Calculated properties

Q: What does HSE give for TaNi2Ga (P4/mmm)?
A: The computed electronic band gap is 0.0 eV.

Q: What does HSE give for InZnAs2 (P2/m) (cell parameters taken from InAuAs2)?
A: The computed electronic band gap is 0.0 eV.

Task: estimate the LDA result for Ba3Br2Cl4 (Amm2) (remark: doubtful: it includes the strain energy of another functional's geometry).
Answer: formation energy per atom -2.7 eV atom⁻¹

Q: What does r²SCAN give for AuAlS2 (I-42d)?
A: The crystallographic density D_x is 5.742 g/cc, the mean nearest-neighbor separation is 2.327 Å, the a-axis lattice constant is 5.621 Å, the lattice constant c is 10.54 Å and the average Au-site bond length (4 nearest neighbors) is 2.520 Å.

Q: What does GGA-PBEsol give for NaNO2 (Imm2)?
A: The computed minimum direct band gap is 2.577 eV.
Experimentally, it has an optical gap of 3.14 eV (single crystal, 298 K, approximate, optical absorption edge).

Q: What does r²SCAN give for CdZn3Se3Te (R3m)?
A: The lowest optical-branch frequency at the BZ center (negative for an imaginary mode) is 52.47 cm^-1.

Task: estimate the HSE result for 4H-ZnS (P63mc) (at 2.5 GPa).
Answer: computed minimum direct band gap 3.434 eV
When ZnS (4H, P63mc) at ambient pressure is measured, the band gap is 3.85 eV.

Task: estimate the optB88-vdW result for BaInAl (I4/mmm).
Answer: formation energy per atom -0.3 eV atom⁻¹

Q: What does r²SCAN+rVV10 give for TlF (P4/nmm) (at 1.5 GPa) (remark: without LO-TO splitting)?
A: The highest optical phonon frequency at Γ is 241 cm^-1.

Task: estimate the GGA-PBEsol result for WO3 (P-421m) (remark: without LO-TO splitting).
Answer: highest optical phonon frequency at Γ 1038 cm^-1

Task: estimate the r²SCAN result for ordered Mg0.5Zn0.5O (C2/m) (uniaxial strain ∥ [010]: -1%).
Answer: computed minimum direct band gap 3.175 eV
Experiment gives Mg0.5Zn0.5O (alloy, P63mc) a band gap of 4.5 eV (film).

Q: What does GGA-PBEsol give for ZnGeAs2 (R3m) (cell parameters taken from ZnSnAs2) (remark: doubtful)?
A: The ab-plane electron-phonon resistivity at 300 K is 58.31 micro-ohm cm, the phonon-induced electrical resistivity in the c direction at 300 K is 90.82 micro-ohm cm, the e-ph coupling constant is 0.239 and the mean free path l_e of conduction electrons at 300 K is 9.544 nm.

Q: What does HISS give for Zn3V2O8 (P-1)?
A: The speed of sound (shear waves, polycrystal) is 2.776 km s⁻¹ and the Debye temperature from elastic wave velocities is 399.7 K.

Q: What does PBEsol+D3 give for BaSeI (Immm) (cell parameters taken from BaTeI)?
A: The computed electronic band gap is 2.0 eV.

Task: estimate the HSE result for RuGe2Al6 (P-62m).
Answer: formation energy per atom -0.3 eV atom⁻¹

Task: estimate the GGA-PBEsol result for TiSiO4 (I-4) (under biaxial strain of +1.5% in the (001) plane).
Answer: E_strained − E_unstrained 2.379 meV atom⁻¹ and average in-plane normal stress (+ tensile, − compressive) 1.300 GPa

Q: What does r²SCAN+SOC give for V4S5Te3 (P3m1)?
A: The density of electronic states g(E) within roughly 0.4 eV on either side of the Fermi level is 0.646 states/eV per atom, the maximum atom-resolved spin moment is 1.446 Bohr magnetons and the largest absolute orbital contribution to an atom's magnetic moment is 0.042 Bohr magnetons.

Q: What does r²SCAN give for NaScTi2O6 (R3)?
A: The formation energy per atom is -3.3 eV atom⁻¹.

Task: estimate the r²SCAN+D3(BJ)-ATM result for Ca4B2O6BrCl (P3m1).
Answer: m_e* 0.54 mₑ

Task: estimate the r²SCAN+rVV10 result for MgWS4 (C2/c).
Answer: lowest optical-branch frequency at the BZ center (negative for an imaginary mode) -33.26 cm^-1

Task: estimate the r²SCAN result for ZrIr2Pt (P4/mmm).
Answer: crystallographic density D_x 17.78 g/cc, mean nearest-neighbor separation 2.799 Å, a-axis lattice constant 3.998 Å, lattice constant c 3.919 Å and average Pt-site bond length (12 nearest neighbors) 2.809 Å

Task: estimate the r²SCAN result for Li2BaBiP (I4mm).
Answer: crystallographic density D_x 5.323 g/cc, mean nearest-neighbor separation 2.838 Å, a-axis lattice constant 4.665 Å, lattice constant c 11.22 Å and average Bi-site bond length (5 nearest neighbors) 2.809 Å

Task: estimate the M06 result for LiBiOSe (P4/nmm) (under biaxial strain of -2.25% in the (001) plane).
Answer: computed electronic band gap 3.2 eV

Task: estimate the SevenNet-l3i5 (machine-learned potential) result for LaPt2Ag3 (P6/mmm).
Answer: volume 21 Å³ per atom